Computed values

[PBEsol+SOC] orthorhombic K2VCl3F in Immm, #71 (remark: not the ground state): magnetic moment = 0.43 μB per atom
[r2SCAN] Heusler Co2MnGa in Fm-3m, -1% biaxial strain in the (111) plane: magnetic moment = 1.08 μB per atom; vs experiment: unstrained Co2MnGa (Fm-3m): saturation moment per atom 1.018 μB (single crystal, 5 K, SQUID magnetometry)